formula	space group	system	functional	remark	result	measured
fcc Au	-	-1.2% [110] uniaxial strain	r²SCAN+D3(BJ)	-	density of states within about 0.2 eV of the Fermi level 0.267 states/eV per atom; mean Fermi velocity 14.32 10⁵ m/s	-
tetragonal W5Mo4	I4/mmm, no. 139	+3% [110] uniaxial strain	PBEsol	-	density of states within about 0.2 eV of the Fermi level 0.527 states/eV per atom; energy relative to the unstrained cell 15.63 meV/atom; uniaxial stress, positive in tension 10.48 GPa	-
Ta2AlC MAX phase	P63/mmc, no. 194	-	HSE06	-	density of states within about 0.2 eV of the Fermi level 0.281 states/eV per atom; shear modulus (Hill average) 128.8 GPa; Young's modulus (Hill average) 320.0 GPa; elastic constant C11 355.0 GPa; elastic constant C12 142.2 GPa; elastic constant C13 129.5 GPa	shear modulus = 121 GPa (polycrystal, experiment), Young's modulus = 292 GPa (211 MAX phase)
hexagonal Pt2SnSi2	P63/mmc, no. 194	-	HSE06	-	density of states within about 0.2 eV of the Fermi level 0.234 states/eV per atom	-
monoclinic WCo2	C2/m, no. 12	-	r2SCAN	doubtful: the run may have ended in a false, metastable or unconverged electronic or spin state	density of states within about 0.2 eV of the Fermi level 1.011 states/eV per atom; shear modulus (Hill average) 133.8 GPa; Young's modulus (Hill average) 349.9 GPa	-
TiVFeCo	F-43m	-	WC	-	density of states within about 0.2 eV of the Fermi level 0.963 states/eV per atom; mean Fermi velocity 2.288 10⁵ m/s; spin polarisation near the Fermi level 62.27 %; largest spin moment on one atom 1.088 μB	-
NbCu2	P6/mmm	-	TPSS	-	density of states within about 0.2 eV of the Fermi level 0.311 states/eV per atom; mean Fermi velocity 5.430 10⁵ m/s	-
orthorhombic TaV2Cr4Mo	Pmmm, no. 47	-	r2SCAN	-	density of states within about 0.2 eV of the Fermi level 0.644 states/eV per atom; shear modulus (Hill average) 77.93 GPa; Young's modulus (Hill average) 210.8 GPa; Poisson's ratio (Hill average) 0.353; longitudinal speed of sound in a polycrystal 6.076 km/s; transverse speed of sound in a polycrystal 2.897 km/s	-
cubic V4RhPt	F-43m, no. 216	biaxially strained by +3.6% in the (001) plane	HSE06	-	density of states within about 0.2 eV of the Fermi level 0.465 states/eV per atom	-
Ti4Cu3	I4/mmm	on the lattice of Ti4Ag3	PBEsol	-	density of states within about 0.2 eV of the Fermi level 0.792 states/eV per atom	-
CdAg3	P63/mmc	-	HSE06	-	density of states within about 0.2 eV of the Fermi level 0.195 states/eV per atom	-
Cu3SiTe4	I-42m	-	TM	-	density of states within about 0.2 eV of the Fermi level 0.461 states/eV per atom	-
orthorhombic Hf4CoGa3	Pmm2, no. 25	-	r2SCAN	-	density of states within about 0.2 eV of the Fermi level 0.577 states/eV per atom	-
rhombohedral YNiAl4Si2	R-3m, no. 166	-	r²SCAN+rVV10	-	density of states within about 0.2 eV of the Fermi level 0.206 states/eV per atom	-
tetragonal FeNi2Ga	P4/mmm, no. 123	-	PBEsol+SOC	-	density of states within about 0.2 eV of the Fermi level 0.914 states/eV per atom; largest spin moment on one atom 2.396 μB; largest orbital moment on one atom, in size 0.086 μB	-
monoclinic Co4Al2Si3Ge	Cm, no. 8	-	PBEsol	-	density of states within about 0.2 eV of the Fermi level 0.305 states/eV per atom	-
orthorhombic Hf3Ti2In3	Immm, no. 71	shear strain of +1.2% between the [001] and [100] directions	r2SCAN	-	density of states within about 0.2 eV of the Fermi level 0.738 states/eV per atom; energy relative to the unstrained cell 0.685 meV/atom; shear stress 0.899 GPa	-
CaRu2BGe2	P4/mmm	-	PBEsol	-	density of states within about 0.2 eV of the Fermi level 0.361 states/eV per atom; shear modulus (Hill average) 85.99 GPa; Young's modulus (Hill average) 216.2 GPa; elastic constant C11 353.0 GPa; elastic constant C12 92.61 GPa; elastic constant C13 56.14 GPa	-
orthorhombic TaTiNb5Pd	Immm, no. 71	-2.4% [100] uniaxial strain	PBEsol	-	density of states within about 0.2 eV of the Fermi level 1.240 states/eV per atom; energy relative to the unstrained cell 4.629 meV/atom; uniaxial stress, positive in tension -3.701 GPa	-
K2Cu	P6/mmm	-	r2SCAN	-	density of states within about 0.2 eV of the Fermi level 0.393 states/eV per atom; mean Fermi velocity 6.408 10⁵ m/s	-
tetragonal TaTiNb4Ge4	P4/m, no. 83	biaxially strained by +0.75% in the (110) plane	r2SCAN	-	density of states within about 0.2 eV of the Fermi level 0.506 states/eV per atom; energy relative to the unstrained cell 1.851 meV/atom; mean in-plane stress, positive in tension 2.507 GPa	-
In2Si7	P-31m	-	r2SCAN	-	density of states within about 0.2 eV of the Fermi level 0.364 states/eV per atom	-
cubic CuAg7	Fm-3m, no. 225	biaxially strained by +2% in the (100) plane	PBEsol	-	density of states within about 0.2 eV of the Fermi level 0.272 states/eV per atom; energy relative to the unstrained cell 7.730 meV/atom; mean in-plane stress, positive in tension 3.796 GPa	-
Heusler Co2FeSi	-	-	PBEsol	doubtful: the average over energy may be far from the value at the Fermi level itself, and can even change the other way	density of states within about 0.2 eV of the Fermi level 1.262 states/eV per atom	-
cubic Tl2WBr6	Fm-3m, no. 225	-	SCAN	-	density of states within about 0.2 eV of the Fermi level 1.122 states/eV per atom	-
tetragonal MgCoAu2B	P4/mmm, no. 123	-	HSE06	-	density of states within about 0.2 eV of the Fermi level 0.234 states/eV per atom; spin polarisation near the Fermi level -5.00 %; largest spin moment on one atom 2.073 μB	-
1T-NbS2	-	pressure: 2 GPa	r²SCAN+rVV10+SOC	-	density of states within about 0.2 eV of the Fermi level 0.584 states/eV per atom; mean Fermi velocity 4.615 10⁵ m/s	-
tetragonal RuRh2In3	P4/mmm, no. 123	-	LDA	-	density of states within about 0.2 eV of the Fermi level 0.364 states/eV per atom	-
hexagonal BaPb5	P6/mmm, no. 191	-	HSE06	-	density of states within about 0.2 eV of the Fermi level 0.392 states/eV per atom	-
cubic NiGe	P213, no. 198	-	PBEsol	-	density of states within about 0.2 eV of the Fermi level 0.426 states/eV per atom; shear modulus (Hill average) 39.27 GPa; Young's modulus (Hill average) 108.7 GPa; elastic constant C11 197.6 GPa; elastic constant C12 135.4 GPa; elastic constant C44 45.88 GPa	-
Mg4RhPd2Ag	R-3m	+3% biaxial strain in the (0001) plane	r²SCAN+rVV10	-	density of states within about 0.2 eV of the Fermi level 0.414 states/eV per atom	-
WC	P4/nmm	-	r²SCAN-L	-	density of states within about 0.2 eV of the Fermi level 0.486 states/eV per atom; mean Fermi velocity 6.842 10⁵ m/s	-